1. ordered MoS1.5Se0.5 in No. 8, 2D form, N = 4 layers: PBE+D3(BJ) cleavage energy E_cl 0.58 J m⁻²
2. N3 V1 Zr2 in No. 164, (10-10) slab, 10.9 Å slab: PBE (remark: doubtful: it includes the strain energy of another functional's geometry) surface formation energy 2.31 J m⁻²
3. Li2Sn5 in P4/mbm, (100) surface, 5.1 Å film: PBEsol density of states N(E) averaged over approximately E_F ± 0.2 eV 0.429 states/eV per atom
4. merenskyite (palladium ditelluride): r2SCAN+rVV10 density of states N(E) averaged over approximately E_F ± 0.2 eV 0.472 states/eV per atom, avg. Fermi velocity v_F 6.549 10⁵ m/s
5. Li2RhPtGa4 in R-3m, (10-10) surface, 3.8 Å film: AM05 computed band gap E_g 0.00 eV
6. Al2 N1 P1 in No. 160, V_P⁰, 28 atoms per supercell: PBE+D4 net magnetic moment of the simulation cell (spin only) 0.997 Bohr magnetons, highest spin moment of any atom 0.576 Bohr magnetons
7. K1 Se2 Ti1 in No. 160, (11-20) slab, 7.5 Å slab: PBEsol nearest-neighbor distance averaged over all atoms 2.635 Å, distance between the top and bottom atomic planes of the slab 8.001 Å, shortest interatomic distance d_min 2.401 Å
8. HfCoNiSi2 in C2/m, neutral Co-on-Hf antisite, 30-atom cell, from the pure elements: PBEsol formation energy 3.59 eV
9. N1 Nb1 O1 in No. 12: PBEsol computed band gap E_g 1.57 eV [experiment: N1 Nb1 O1 (P21/c): band gap 2.1 eV (film)]
10. Li1 Na2 Ni3 O6 in No. 2: PBEsol atomic volume 9.3 Å^3/atom
11. Ge1 Si1 Ti1 in No. 15, (001) slab, 4.3 Å slab: vdW-DF2 (remark: doubtful: it includes the strain energy of another functional's geometry) surface formation energy 1.10 J m⁻²
12. β-dimagnesium silicide, Ag_Mg, 1-in-32 replacement: r2SCAN (remark: doubtful) substitution energy E_sub 0.83 eV
13. Sb2 Se1 Te2 in No. 160, 2D form, N = 2 layers: r2SCAN+rVV10 computed E_g (direct) 0.489 eV [experiment: bulk Sb2 Se1 Te2 (alloy, R-3m): band gap 0.24 eV (300 K, infrared transmission)]
14. C1 S1 Tl2 V1 in No. 187, (11-20) slab, 5.1 Å slab: r2SCAN+rVV10 (remark: doubtful: it includes the strain energy of another functional's geometry) surface formation energy 0.70 J m⁻²
15. zincblende gallium monophosphide: PBE+D3(BJ) computed band gap E_g 1.65 eV [experiment: band gap 2.3 eV (zincblende, 300 K)]
16. Ag1 Al1 Cd2 Te4 in No. 38: HSE06 computed largest energy gap near the Fermi level 1.049 eV, computed E_gap (HOMO-LUMO) 1.049 eV
17. ordered Sc0.25Ga0.25Al0.5N in No. 6, C_N (next to 3 Al and 1 Sc), biaxially strained by +3% in the (010) plane ({11-20} in parent hexagonal indices), 1 out of 16 replaced: optB88-vdW (remark: doubtful: it includes the strain energy of another functional's geometry) substitution energy E_sub 4.03 eV
18. ordered Mg0.25Zn0.75S0.5Se0.5 in No. 156, (11-20) slab, 4.0 Å slab: PBEsol+D3(BJ) electron affinity χ 3.06 eV
19. rutile-type palladium difluoride, (001) slab, 5.2 Å slab: PBEsol nearest-neighbor distance averaged over all atoms 1.980 Å, distance between the top and bottom atomic planes of the slab 3.227 Å, shortest interatomic distance d_min 1.957 Å
20. NbS2 in P63/mmc: PBE+D3(BJ) a 3.302 Å, c-axis lattice parameter 11.53 Å [experiment: a = 3.31 Å (2H)]
21. As1 In3 P2 in No. 119, (100) slab, 4.3 Å slab: HSE06@PBE computed band gap E_g 2.30 eV
22. Mo1 Si8 Ti2 V1 in No. 21: PBEsol density of states N(E) averaged over approximately E_F ± 0.4 eV 0.373 states/eV per atom, energy of mixing ΔE_mix (reference states: TiMoSi4 and TiVSi4, both in space group F222) -0.526 meV/atom
23. Zr3N2 in R-3c, (0001) surface, 10.5 Å film: PET-MAD-S 1.6 (machine-learned potential) surface formation energy 2.57 J m⁻²
24. C5 Ge1 Si6 in No. 157, Ge_C⁰ (site 1 of 2), 36 atoms per supercell: PBE computed largest energy gap near the Fermi level 0.731 eV, computed E_gap (HOMO-LUMO) 0.731 eV